Simulation summary

Experimentally, LuNiSb (F-43m) has a = 6.226 Å (295 K, powder X-ray diffraction).
Q: What does DFT (PBEsol) give for half-Heusler LuNiSb (F-43m, cubic)?
A: The D_calc is 10.02 g/cm3, the mean NN distance is 2.674 angstrom, the a is 6.176 angstrom and the ⟨d⟩ from the Lu site to its 4 NNs is 2.674 angstrom.